gamma-copper(I) iodide (No. 216) | r²SCAN-L | ΔEf -0.15 eV/atom [experiment: formation enthalpy -67.8 kJ/mol (marshite, 298 K)]
LaAgSb2 (P4/nmm) | revPBE | ΔEf -0.73 eV/atom
rock-salt barium telluride, r2SCAN+rVV10 optimized structure | PBE0 | calculated bandgap energy 2.95 eV
sperrylite (platinum diarsenide), structure relaxed at the r²SCAN level | LC-ωPBE | calculated smallest valence-to-conduction band separation at the same k-point 5.35 eV
C16 NiZr₂ | rVV10 | cell length a 6.536 Å | cell parameter along the c axis 5.273 Å [experiment: a = 6.477, c = 5.241 Å (diffraction)]
Heusler TiRu₂Si | LDA | cell length a 5.897 Å [experiment: a = 5.96 Å (L2_1, powder, XRD Rietveld refinement)]
cubic InLi (No. 227) | PBEsol | isotropic shear modulus 14.1 GPa | E_iso 37.7 GPa | Poisson's ratio (polycrystalline average) 0.337 | elastic stiffness coefficient c11 43.1 GPa | elastic stiffness coefficient c12 36.1 GPa | elastic stiffness coefficient c13 36.1 GPa [experiment: C11 55.89 GPa (single crystal, 293 K, ultrasonic), C12 41.69 GPa (single crystal, 293 K, ultrasonic)]
ZrS3 (P21/m) | PBE (remark: the highest polar mode's) | ωTO(Γ) 517 cm-1
zinc-blende ZnS (F-43m) | MS2 | cell length a 5.381 Å [experiment: a = 5.409 Å (zincblende, pure end member of linear composition fit)]
orthorhombic strontium thiogallate (SrGa₂S₄) (No. 70) | optB86b-vdW | ΔEf -1.25 eV/atom
monoclinic nickel diphosphide | PBE | cell length a 6.504 Å | cell parameter along the c axis 5.628 Å | β angle 119.44 ° [experiment: a = 6.374, b = 5.616, c = 5.629 Å (single crystal, 100 K, single-crystal X-ray diffraction, on the paper's own axes)]
titanium silicon carbide MAX phase | optB86b-vdW | ΔEf -0.92 eV/atom
Li2PbGeS4 (I-42m), on the r2SCAN structure | QSGW | calculated smallest valence-to-conduction band separation at the same k-point 4.24 eV
antifluorite rubidium sulfide (No. 225) | r²SCANh | cell length a 7.761 Å [experiment: a = 7.65 Å]
perovskite gadolinium scandate | r²SCAN, with HSE06's ε∞ | εs 25.8 [experiment: static permittivity 21 (orthorhombic perovskite, single crystal, 298 K)]
Pt2Si (I4/mmm) | optB86b-vdW | ΔEf -0.67 eV/atom [experiment: formation enthalpy -213 kJ/mol, or -0.737 eV/atom (298 K)]
chalcopyrite lithium indium telluride (No. 122) | rev-vdW-DF2 | cell length a 6.488 Å | cell parameter along the c axis 12.723 Å [experiment: a = 6.398, c = 12.46 Å]
aluminum antimonide (AlSb) | PBEsol, Reuss's bound at 300 K, on the crystal relaxed again in that | bulk modulus B 53 GPa [experiment: bulk modulus 57.3 GPa (4-coordinated)]
cubic trivanadium silicide | AM05 | spin contribution to the V magnetic moment 0.00 Bohr magnetons
filled skutterudite Fe₄PrP₁₂ | PBE | cell length a 7.823 Å [experiment: a = 7.813 Å (diffraction)]
antiferroelectric orthorhombic lead hafnate | PBE0 | calculated smallest valence-to-conduction band separation at the same k-point 4.58 eV [experiment: band gap 3.4 eV (perovskite, optical measurement)]
GdCd4O(BO3)3 (Cm) | AM05 | atomic volume 12.0 Å3/atom [experiment: volume 12.04 Å³/atom (293 K, diffraction)]
half-Heusler zirconium nickel tin (No. 216) | r²SCAN | cell length a 6.114 Å [experiment: a = 6.11 Å (half-Heusler, MgAgAs type)]
tetragonal sodium borohydride (NaBH₄) (No. 137) | PBE0 (remark: in the model cell's axes, which needn't be the real crystal's) | elastic stiffness coefficient c11 38.8 GPa | elastic stiffness coefficient c12 6.4 GPa | elastic stiffness coefficient c13 12.4 GPa | elastic stiffness coefficient c33 42.6 GPa | elastic stiffness coefficient c44 9.6 GPa | elastic stiffness coefficient c66 6.3 GPa